Simulation summary

[HSE06] CaMn₂P₂ in P3̄m1: max. atomic spin moment ms = 4.517 Bohr magnetons [experimental value: ordered moment 4.2 μB (single crystal, for Mn, 6 K, single-crystal neutron diffraction)]
[r²SCAN] CuAgMnSiTe₄ in I4̄: max. atomic spin moment ms = 4.516 Bohr magnetons
[HSE06] KNdSe₂ in R3̄m: max. atomic spin moment ms = 3.004 Bohr magnetons
[r²SCANh] Sr₂LaFeO₆ in Fm3̄m, at the lattice parameters of Ba₂LaFeO₆: max. atomic spin moment ms = 2.882 Bohr magnetons
[MGGAC] Cs2BaMnBr6 in P-3m1: max. atomic spin moment ms = 4.590 Bohr magnetons
[SCAN+rVV10] HfVF₆ in Fm3̄m: max. atomic spin moment ms = 2.677 Bohr magnetons
[mTASK] K₂FeGeTe₄ in I4̄2m, -0.5% axial strain in the [001] direction: max. atomic spin moment ms = 3.629 Bohr magnetons
[LDA+U] CoFBr in P21/m: max. atomic spin moment ms = 2.615 Bohr magnetons
[PBEsol] NaGdSe₂ in R3̄m, (0001) in-plane biaxial strain of -1.6%: max. atomic spin moment ms = 6.937 Bohr magnetons, total energy per atom referenced to zero strain = 3.857 meV/atom, mean in-plane stress (negative in compression) = -1.549 GPa
[PBEsol] β-Co2As2O7 in C2/m, at 5 GPa: max. atomic spin moment ms = 2.513 Bohr magnetons
[LC-ωPBE] K2YCoO4 in Pm: max. atomic spin moment ms = 1.833 Bohr magnetons
[HSE06] Cu₂CrGaO₄ in C2/m: max. atomic spin moment ms = 2.858 Bohr magnetons
[r²SCAN] PrSeF in P4/nmm: max. atomic spin moment ms = 1.880 Bohr magnetons
[PBEsol] BaSr₂NiO₄ in C2/c, under 7.5 GPa: max. atomic spin moment ms = 1.212 Bohr magnetons
[WC] RbVCl₃ in P6₃/mmc, at the lattice parameters of CsVCl₃: max. atomic spin moment ms = 2.438 Bohr magnetons [experimental value: unstrained RbVCl3 (P63/mmc): ordered moment 2.3 μB (for V, extrapolated to 0 K)]
[r²SCAN+rVV10] nickel germanate in Fd3̄m, (001)-plane biaxial strain: +2%, cell clamped out of plane: max. atomic spin moment ms = 1.682 Bohr magnetons, total energy per atom referenced to zero strain = 11.35 meV/atom, mean in-plane stress (negative in compression) = 8.801 GPa [experimental value: unstrained Ni2GeO4 (spinel, Fd-3m): ordered moment 2.2 μB (for Ni, neutron diffraction)]